Calculated properties

compound	space group	case	theory	remark	result	lab value
cobalt gallate	Fd-3m	-	r2SCAN+U	-	formation energy of the most stable exchange antisite pair 0.34 eV	-
NaLiBi₂	P4/mmm	-	DFT (r2SCAN)	-	density ρ 7.08 g cm⁻³; E_hull (compound itself excluded from the hull) 26 meV atom⁻¹; atomisation energy per atom 2.18 eV per atom; density of states at the Fermi energy 0.38 per eV per atom	-
Ta4Ga2N	Pbam	-	DFT (r2SCAN)	-	density ρ 13.49 g cm⁻³; E_hull (compound itself excluded from the hull) 112 meV atom⁻¹; atomisation energy per atom 6.58 eV per atom; density of states at the Fermi energy 0.32 per eV per atom	-
(001)-oriented MgSbF₅ surface	P2₁/c	-	DFT (r2SCAN)	-	E_surf 0.45 J/m²	-
Ni₈Sn₇Ge(BO₃)₁₆	R-3	-	r2SCAN+U	the magnetic order is undecided	highest magnetic moment on any atom 1.74 μB; μ_0M_s 0.00 T; magnetic energy difference ΔE = E_other − E_FM (lowest-energy other order) 0.0 meV per magnetic atom	-
chalcopyrite ZnGeP2	I-42d	-	r2SCAN+rVV10	-	cell volume per atom 19.7 Å^3/atom	volume 20.05 Å³/atom (diffraction)
In7Ga25O48	Cm	no spin	B3LYP	-	density ρ 5.71 g cm⁻³	-
LaSc₂Se₄	Cmcm	-	DFT (r2SCAN)	-	shear modulus G 37 GPa; E-modulus 94 GPa	-
(001)-oriented Sc₂HfN₃ surface	I4/mmm	-	DFT (r2SCAN)	-	r2SCAN molecular adsorption energy of NH₃ -0.66 eV	-
Ba8As5Cl	I-4	-	hybrid DFT (HSE06)	-	calculated electronic band gap 1.66 eV	-
Ba₂BiInS₅	Cmc2₁	-	DFT (r2SCAN)	-	density ρ 5.04 g cm⁻³; E_hull (compound itself excluded from the hull) -17 meV atom⁻¹; atomisation energy per atom 4.11 eV per atom	density 5.118 g/cm³ (single crystal, 293 K, X-ray density, single-crystal X-ray diffraction)
Zn₄Se₃S	P-43m	-	hybrid DFT (HSE06)	-	calculated minimum direct band gap 2.64 eV; calculated band-gap energy (incl. SOC) 2.53 eV	-